Task: estimate the PET-OMAD-S+D3(BJ) (machine-learned potential) result for GaSc$_5$YN$_7$ [No. 8] ((001) biaxial strain, ε = +1.6%).
Answer: cell volume per atom 11 Å^3/atom

Task: estimate the PBE+D3(BJ) result for ordered InSe$_{0.5}$S$_{0.5}$ [No. 6] (uniaxial ε_[100] = -3%, ε$_⊥$ = 0) (remark: without LO-TO splitting).
Answer: ω$_{max}$(Γ) 290 1/cm

Q: What does PET-MAD-S 1.6 (machine-learned potential) give for tungsten monocarbide [No. 186] (at the lattice parameters of WN)?
A: The Voigt–Reuss–Hill shear modulus is 62.02 GPa, the isotropic Young's modulus in the Voigt–Reuss–Hill (VRH) scheme is 175.1 GPa, the elastic tensor component C$_{11}$ is 514.6 GPa, the elastic tensor component C$_{12}$ is 203.3 GPa, the elastic tensor component C$_{13}$ is 208.1 GPa and the elastic tensor component C$_{33}$ is 734.6 GPa.
As measured, unstrained WC (P-6m2) has a shear modulus of 270 GPa (298 K) and a Young's modulus of 695 GPa.

Task: estimate the PBE result for Ni$_2$CoRuSi$_8$ [No. 10] ((001) biaxial strain, ε = -3%).
Answer: maximum first-shell bond length around silicon 3.012 Å and perpendicular strain ε$_⊥$ along the (001) normal 3.067 %

Task: estimate the MACE-MPA-0 (machine-learned potential) result for InZnMn$_6$C$_2$ [No. 123].
Answer: ΔE$_f$ -0.1 eV atom⁻¹

Task: estimate the PBE+D3(BJ) result for Bi$_2$Te$_2$Se [No. 166] ((0001) biaxial strain, ε = -3%).
Answer: theoretical E$_g$ (direct) 0.294 eV
In experiments on unstrained Bi2Te2Se (kawazulite, rhombohedral tetradymite-type, R-3m), the band gap is 0.3 eV (single crystal, 295 K, infrared reflectance with Kramers-Kronig analysis).

Q: What does PBE0@PBE give for wurtzite aluminium nitride [No. 186]?
A: The theoretical E$_g$ (direct) is 6.181 eV.
Experiment gives it a band gap of 6.2 eV (2H, direct).

Task: estimate the LAK result for NiCoB$_2$ [No. 31].
Answer: N(E) within ~0.2 eV of E$_F$ 0.409 states/eV per atom